Calculated properties

PBE gives orthorhombic ZrAlB4 (space group Pmmm) a density of states within about 0.2 eV of the Fermi level of 0.161 states/eV per atom.
WC predicts that alpha-elemental tin (at a pressure of 0.5 GPa) has a calculated band gap of 0.00 eV. When Sn (Fd-3m) at ambient pressure is measured, the band gap is 0 eV (at an unstated temperature).
PBE gives orthorhombic PbSi2Ge3 (space group C222) (ε_biax = +1.5% in the (010) plane) a volume of 25.6 Å³ per atom.
r²SCAN gives Mg3Hg3Zn2Se8 (space group Cmm2) a lowest optical phonon at the zone centre (negative if imaginary) of 19.65 cm⁻¹.
PBE gives rorisite (CaFCl) (space group P4/nmm) (+1.2% biaxial strain in the (100) plane) (remark: without LO-TO splitting) a top optical phonon of 325 cm⁻¹.
PBE predicts that AlGa3Sb4 (space group P-43m) (-1.2% biaxial strain in the (110) plane) has a volume of 29.5 Å³ per atom.
PBEsol gives 6H-ZnS (space group P63mc) (+1.6% biaxial strain in the (0001) plane, other dimensions held) a mean distance to the nearest neighbour of 2.339 Å, a shortest distance from Zn to its first shell of neighbours of 2.337 Å and a longest distance from Zn to its first shell of neighbours of 2.349 Å.
r²SCAN gives tetragonal Ti2CS2 (space group I4/mmm) (at a pressure of 8 GPa) (remark: doubtful) a density of states within about 0.2 eV of the Fermi level of 0.266 states/eV per atom.
WC gives orthorhombic In3GaTe2Se2 (space group F222) ([001] axis strained uniaxially by -1%) an energy relative to the unstrained cell of 0.360 meV/atom and a uniaxial stress, positive in tension of -0.414 GPa.
rSCAN predicts that rhombohedral ScNbC2 (space group R-3m) (ε_biax = -3% in the (11-20) plane) has a calculated band gap of 0.00 eV.
PBE gives hexagonal In2GaAlO6 (space group P-6m2) (ε_biax = -4.5% in the (0001) plane) a volume of 11.0 Å³ per atom.
PET-MAD-S 1.6+D3(BJ) (machine-learned potential) gives monoclinic WMoS2Se2 (space group Cm) (ε_biax = +1% in the (100) plane) a volume of 19.6 Å³ per atom.
PBE gives orthorhombic W2TiVO8 (space group Immm) (ε_biax = -2.4% in the (001) plane) (remark: not the ground state) a longest distance from V to its first shell of neighbours of 1.939 Å and a strain normal to the (001) plane of 0.789 %.
rev-vdW-DF2 gives rhombohedral In3Ga2P4As (space group R3m) ([0001] axis strained uniaxially by -1.5%) a calculated smallest direct gap of 0.263 eV.
PBEsol predicts that hexagonal CoMnP (space group P-62m) has a density of 7.389 g/cm³, a mean distance to the nearest neighbour of 2.245 Å, a lattice constant a of 5.769 Å, a lattice constant c of 3.389 Å and a mean distance from the Co site to its 4 nearest neighbours of 2.214 Å.
PBE gives orthorhombic cobalt monoboride (space group Pnma) (uniaxially strained by +2.4% along [010], zero transverse strain) a mean distance to the nearest neighbour of 1.978 Å, a shortest distance from Co to its first shell of neighbours of 2.083 Å and a longest distance from Co to its first shell of neighbours of 2.176 Å.
PBE+D3(BJ) gives trigonal W4S3Se5 (space group P3m1) (10% unlike-species pairs, P3m1 ordering) a volume of 18.9 Å³ per atom.
PBE predicts that CuPt-ordered InGaSb2 (space group R3m) has a volume of 33.3 Å³ per atom.
GLLB-SC predicts that trigonal CaCd2P2 (space group P-3m1) (ε_biax = +1% in the (0001) plane) has a mean electron mass of 0.23 electron masses.
LDA predicts that rhombohedral Ba2BiTaO6 (remark: doubtful) has a hole mass (harmonic mean over directions) of 0.413 m_e.
SevenNet-0 (machine-learned potential) gives trigonal TiCoNiSi6 (space group P3m1) a lowest optical phonon at the zone centre (negative if imaginary) of 87.15 cm⁻¹.
EAM (force field) predicts that trigonal CoAg2Al (space group P3m1) has a volume of 15.5 Å³ per atom.
PBE0 gives cubic titanium(IV) oxide (space group Fd-3m) (ε_biax = +2.4% in the (001) plane) a calculated band gap of 5.58 eV. In experiments on unstrained TiO2 (phase not stated), the band gap is 3.0 eV (bulk).
PET-OMat-S (machine-learned potential) predicts that NaCl-type lanthanum monoxide has a volume of 17.2 Å³ per atom.